Computed values

r2SCAN+rVV10 run on Al2SbP (I-42d), (112) surface finished: surface energy per unit area = 1.06 J/m2
DFT (r2SCAN) run on CaGe3O4 (P-62c) finished: average volume per atom = 14.6 A^3/atom
DFT (r2SCAN) run on HfNiRh2(212) surface (P4/mmm) finished: work function Φ = 4.30 eV
r2SCAN+rVV10 run on Ge4TeSe3 (P3m1) finished: bulk elastic modulus = 32 GPa [observed: Ge4TeSe3 (alloy, P63mc): bulk modulus 20 GPa (synchrotron powder XRD in a diamond anvil cell)]